Calculated properties

1. tetragonal ordered Si0.75Sn0.25 in P-4m2, +0.8% biaxial strain in the (001) plane: MACE-MPA-0 (machine-learned potential) volume 24.1 Å³/atom
2. orthorhombic In3P2As in Pmm2, +2% biaxial strain in the (001) plane: GFN1-xTB (tight binding) volume 27.4 Å³/atom
3. tetragonal Al2BiLaO6 in I-42m, +1.5% uniaxial strain along [100]: r2SCAN volume 10.9 Å³/atom
4. orthorhombic Au2Cs2Br5F in Fmm2: PET-MAD-S 1.6 (machine-learned potential) volume 32.8 Å³/atom
5. monoclinic ordered TiGe0.25Si1.75 in C2: PET-OMAD-S (machine-learned potential) volume 14.0 Å³/atom
6. tetragonal BaO2 in I4/mmm: PET-OMat-S (machine-learned potential) volume 17.3 Å³/atom; vs measured: volume 16.33 Å³/atom (diffraction)
7. MnV2O4 in Fd-3m: SevenNet-l3i5 (machine-learned potential) (remark: not the ground state) volume 11.8 Å³/atom; vs measured: volume 11.04 Å³/atom (diffraction)
8. trigonal ordered Cd0.75Hg0.25Se in P3m1: r2SCAN volume 29.1 Å³/atom
9. monoclinic Hg2CdTe3 in C2: PBEsol volume 30.1 Å³/atom
10. cubic CdCo3N in Pm-3m, spins ferromagnetic: PBEsol volume 10.9 Å³/atom; vs measured: CdCo3N (Pm-3m): volume 11.34 Å³/atom (diffraction)
11. monoclinic KH2PO3S in Cm, +1% biaxial strain in the (100) plane: PBEsol volume 14.3 Å³/atom; vs measured: unstrained KH2PO3S (Cm): volume 14.40 Å³/atom (293 K, diffraction)
12. hexagonal ordered W0.5Mo0.5Te2 in P-6m2, -1.6% biaxial strain in the (0001) plane: rev-vdW-DF2 volume 24.8 Å³/atom
13. tetragonal NbRuSr2O6 in I4/m, -1.5% biaxial strain in the (001) plane: MACE-MPA-0 (machine-learned potential) volume 12.9 Å³/atom
14. epsilon-InSe in P-6m2: PBE+D3(BJ) volume 29.0 Å³/atom
15. orthorhombic TaPb2AlO6 in Pmm2: r2SCAN volume 12.3 Å³/atom
16. orthorhombic ordered Si0.5Ge0.25Sn0.25 in Pmm2, +3% biaxial strain in the (001) plane: PBEsol volume 24.7 Å³/atom